Calculated properties

Calculations on a neutral Se vacancy (VSe) (site 2 of 2) in Bi₃AsSe₂ [C2/c, monoclinic] (36-atom simulation cell) with PBEsol yield a N(E) within ~0.4 eV of EF of 0.409 states/eV per atom.

With PBEsol, we obtain for FeCoPd2As2 [P-4m2] a N(E) within ~0.4 eV of EF of 0.928 states/eV per atom, a spin polarization ratio near the Fermi energy of -8.75 %, a shear modulus (VRH average) of 44.31 GPa, an E_VRH of 123.2 GPa, a single-crystal elastic constant C11 of 241.2 GPa and a single-crystal elastic constant C12 of 142.2 GPa.

Calculations on cesium lithium titanium selenide (Cs₂Li₂TiSe₄) [C222, orthorhombic] with LDA (remark: doubtful: it includes the strain energy of another functional's geometry) yield a formation energy from the elements of -1.30 eV atom⁻¹.

Calculations on barium magnesium arsenide (Ba₂MgAs₂) [Cmc2₁, orthorhombic] with MACE-MPA-0 (machine-learned potential) yield a formation energy from the elements of -1.03 eV atom⁻¹.

Calculations on a neutral Au vacancy (next to 6 Bi and 2 Rh) in RhAu2Bi4 [C2/m] (28-atom cell, from the pure elements) with HSE06 (remark: doubtful: it includes the strain energy of another functional's geometry) yield a formation energy of 0.56 eV.

With r²SCAN+rVV10, we obtain for vanadium on the Pt site (site 1 of 3) in tetragonal Pt₃Al [P4/mbm, tetragonal] (substitution level 1/24) (remark: doubtful: the cell's symmetry or starting geometry may have kept it from a lower structure) a substitution energy of 0.02 eV.

Calculations on the (110) surface of La3IrAu [Cmcm] (11.9 Å film) with r²SCAN yield an average nearest-neighbor distance of 2.826 Å, a slab thickness between the outermost nuclei of 10.38 Å and a minimum distance between any two atoms of 2.612 Å.

Calculations on the Pt-Cu-Zn compound Pt₂CuZn [R-3m, rhombohedral] with HSE06 yield a N(E) within ~0.2 eV of EF of 0.376 states/eV per atom and an average band velocity magnitude at EF of 8.792 10⁵ m/s.

With r²SCAN, we obtain for beta-TaNO a volume of 10.7 Å3/atom. As measured, TaNO (P21/c) has a volume of 10.76 Å³/atom (diffraction).

Calculations on a neutral Zn antisite on the Hf site (ZnHf) (13-fold site) in Hf₃Pt₂PdZnIn₂ [Cm, monoclinic] (relative to the pure elements, supercell of 27 atoms) with vdW-DF2 (remark: doubtful: it includes the strain energy of another functional's geometry) yield a formation energy of 1.07 eV.

With PBEsol, we obtain for Ga on the Cu site (GaCu) (site 1 of 2) in copper platinum fluoride (CuPtF₆) [P-1, triclinic] (substitution level 1/6) a total spin moment per cell of 4 Bohr magnetons and a maximum atom-resolved spin moment of 0.599 Bohr magnetons.

Calculations on a neutral W vacancy (site 2 of 2) in TiNbW2N4 [Amm2] (24-atom cell) with r²SCAN+SOC yield a N(E) within ~0.4 eV of EF of 0.215 states/eV per atom.